Calculated properties

Compound; Space group; System; Functional; Remark; Result; experiment
Cu16In7SbO32; C2; -; r²SCAN; -; "shear modulus 64 GPa; Young's modulus 170 GPa"; -
InAsTe3; P3m1; -; r²SCAN+rVV10; -; "density 6.33 g/cm³; cohesive energy 2.82 eV/atom; states at Fermi level 0.055 per eV per atom"; -
LaPd3Pt2; Cmmm; -; LDA; -; "density 13.34 g/cm³; energy above competing phases -2 meV/atom; states at Fermi level 0.77 per eV per atom"; -
MnCo6Al5; P-3m1; -; r²SCAN; -; "density 6.60 g/cm³; energy above competing phases 9 meV/atom; cohesive energy 4.60 eV/atom; states at Fermi level 0.42 per eV per atom"; -
CuHgInTe3; Cm; -; r²SCAN+rVV10; -; "density 6.70 g/cm³; energy above competing phases 4 meV/atom; cohesive energy 2.76 eV/atom"; -
MgPd2; Pnma; -; r²SCAN; -; bulk modulus 128 GPa; -
YRu3Si2; P6/mmm; (20-21) face; GGA-PBEsol; -; work function 4.49 eV; -
La2Zn5In; Cmcm; -; r²SCAN; -; "density 6.88 g/cm³; energy above competing phases 22 meV/atom; cohesive energy 2.64 eV/atom; states at Fermi level 0.50 per eV per atom"; -
Ag8MgAl7O16; P-3m1; -; r²SCANh; -; net magnetic moment 0.03 μB per atom; -
NbNi2; Fd-3m; -; r²SCAN; -; volume 12.8 Å³ per atom; -
MoAs2; C2/m; -; r²SCAN; -; bulk modulus 150 GPa; -
hexagonal NiSb; -; -; revTPSS; -; "density 8.78 g/cm³; states at Fermi level 0.53 per eV per atom"; density = 8.74 g/cm³ (breithauptite, X-ray density)
HoTa3O9; P21/m; nitrogen at an interstitial site; the study of a defect in HSE06 (with r²SCAN's lattice and size correction); 4f levels left out; "defect's donor level by HSE06, below the conduction-band bottom 2.27 eV; defect's acceptor level by HSE06, above the valence-band top 3.28 eV; defect's deepest level by HSE06, from the nearer band edge 2.46 eV"; -
RuAl4; P-421c; -; r²SCAN; -; "density 4.42 g/cm³; energy above competing phases 116 meV/atom; cohesive energy 4.51 eV/atom; states at Fermi level 0.15 per eV per atom"; -
Cd2SiTe4; I-42m; -; G0W0 from r²SCAN (with r²SCAN's spin-orbit coupling added); -; "theoretical least direct gap by G0W0 with spin-orbit coupling 2.40 eV; theoretical excess of the least direct gap over the band gap by G0W0 with spin-orbit coupling 0.00 eV"; -
Ba8Mn8O23; Amm2; -; r²SCAN+U; -; "density 5.91 g/cm³; energy above competing phases -4 meV/atom"; -
D019 WIr3; -; (10-13) face; GGA-PBEsol; -; surface energy 3.37 J/m²; -
sinoite (Si2ON2); -; copper at an interstitial site; the study of a defect (r²SCAN, against HSE06's band edges); -; "defect's formation energy in mid-gap, under the growth that favours it 2.69 eV; interstitial's formation energy in mid-gap, from its element 2.69 eV"; -
Sr2CaTeO6; P21/c; -; HSE; -; "theoretical least direct gap 5.57 eV; theoretical band gap with spin-orbit coupling 5.47 eV; density 5.24 g/cm³; energy above competing phases -32 meV/atom"; band gap = 3.75 eV (monoclinic double perovskite, ceramic, UV-vis diffuse reflectance)
TiGeO4; Cmmm; -; r²SCAN; -; net magnetic moment 0.00 μB per atom; -
MgV2O6; P-1; -; HSE; -; theoretical least direct gap 4.03 eV; -
TiSn4O10; P-1; -; HSE; -; "theoretical least direct gap 3.70 eV; theoretical band gap with spin-orbit coupling 3.71 eV"; -
TiIn; P4/mmm; -; r²SCAN+rVV10; -; formation energy -0.28 eV per atom; -
MgPt5Si; P4/mmm; neutral platinum monovacancy; r²SCAN with the RPA's correction; -; energy of a vacancy of Pt with the RPA's correction 1.44 eV; -
ZnAlAsS; R3m; -; derived from a search for surface states (r²SCAN); -; share of the crystal's semilocal gap that the face keeps 100 %; -
AlB2; P6/mmm; (0001) face; r²SCAN; -; surface energy 1.04 J/m²; -
Ni16Ti7RuO32; P-43m; -; HSE; the magnetic order is undecided; "largest atomic moment 1.71 μB; magnetisation 0.16 T; lead of parallel spins over the best other order -5 meV per magnetic atom"; -
Ti3Pd; P4/mmm; -; r²SCAN; -; "shear modulus 45 GPa; Young's modulus 120 GPa"; -
Sr2LaTa3O11; Immm; -; HSE; -; theoretical band gap 4.62 eV; -
Hf5MnRu4; P4/mmm; (111) surface; r²SCAN; -; surface energy 2.49 J/m²; -
thortveitite-type In2Si2O7; -; magnesium at an interstitial site; the study of a defect (r²SCAN, against HSE06's band edges, with one trapped carrier's self-interaction removed); -; "defect's formation energy in mid-gap, under the growth that favours it 0.46 eV; interstitial's formation energy in mid-gap, from its element -2.63 eV"; -
Zr2ZnGa2; P4/mbm; (221) face; r²SCAN; -; surface energy 1.77 J/m²; -